We ran r²SCAN on V$_4$C$_3$S (No. 194) and found that its plasma frequency is 2.76 eV, its rms Fermi velocity is 2.78 ×10⁵ m/s, its resistivity times mean free path is 18.9 ×10⁻¹⁶ Ω m², its lowest plasma frequency is 2.55 eV, its highest plasma frequency is 2.86 eV and its resistivity times mean free path along best axis is 17.3 ×10⁻¹⁶ Ω m².
When Ra$_2$ScO$_3$Cl (No. 129) is calculated with r²SCAN, the electron density of states mass is 0.68 m_e, the effective density of conduction states at 300 K is 1.4e+19 per cm³, the distance to the next conduction band is 0.32 eV, the hole mass is 2.9 m_e, the hole density of states mass is 4.8 m_e and the effective density of valence states at 300 K is 2.6e+20 per cm³.
When copper chromium disulfide (No. 156) is calculated with r²SCAN, the volume is 16 Å³/atom. As measured, CuCrS2 (R3m) has a volume of 16.35 Å³/atom (diffraction).
We ran r²SCAN on Sr$_3$Au$_4$ (No. 71) and found that its states at Fermi level with spin-orbit coupling is 0.44 per eV per atom.
When Ni$_2$Mn$_3$Fe(PO$_4$)$_6$ (No. 1) is calculated with r²SCAN+U, the site moments (Fe) is 4.00 μB.
We ran r²SCAN on W5Mo11 (Pm) and found that its electrons per atom (filled shells, W 5d) is 4.8, its band centre from the Fermi level (filled shells, W 5d) is -3.11 eV, its electrons per atom (filled shells, Mo 4d) is 5.2 and its band centre from the Fermi level (filled shells, Mo 4d) is -3.03 eV.
When Co$_3$Ru (No. 194) is calculated with r²SCAN, the interband ε2 (3 eV) is 21 and the interband ε2 (5 eV) is 6.3.
We ran r²SCAN+U on MnBO$_3$ (No. 148) and found that its electron mass (in the ab plane) is 2.8 m_e and its electron mass (along c) is 2.3 m_e.
We ran r²SCAN on YCu$_2$Al$_9$ (No. 141) and found that its plasma frequency is 4.54 eV, its rms Fermi velocity is 5.52 ×10⁵ m/s, its resistivity times mean free path is 14.2 ×10⁻¹⁶ Ω m², its lowest plasma frequency is 3.99 eV, its highest plasma frequency is 5.47 eV and its resistivity times mean free path along best axis is 10.0 ×10⁻¹⁶ Ω m².
We ran HSE on Sr$_2$OsN$_2$ (No. 12) and found that its calculated band gap is 0.2 eV.
We ran r²SCAN on MoMnPd$_4$ (No. 123) and found that its mean Bader basin volume (Mo) is 13.8 Å³, its mean Bader basin volume (Mn) is 10.9 Å³ and its mean Bader basin volume (Pd) is 16.1 Å³.
We ran r²SCAN on the 119Sn Mössbauer spectrum of Y3Mn2Sn7 (Cmmm) and found that its mean isomer shift against CaSnO3 or SnO2 is 2.12 mm/s.
When Ta4Ru5Ga (P4/mmm) is calculated with r²SCAN, the volume is 15 Å³/atom.
When Y4IrAl (F-43m) is calculated with r²SCAN, the mean Bader charge (Y) is 1.19 e, the mean Bader charge (Ir) is -2.94 e and the mean Bader charge (Al) is -1.64 e.
When MnNi$_5$ (No. 8) is calculated with r²SCAN, the mean Bader basin volume (Mn) is 10.2 Å³ and the mean Bader basin volume (Ni) is 11.2 Å³.
We ran r²SCAN on LaRuIrP2 (I-4m2) and found that its plasma frequency is 4.06 eV, its rms Fermi velocity is 5.73 ×10⁵ m/s, its resistivity times mean free path is 17.8 ×10⁻¹⁶ Ω m², its lowest plasma frequency is 3.86 eV, its highest plasma frequency is 4.43 eV and its resistivity times mean free path along best axis is 13.9 ×10⁻¹⁶ Ω m².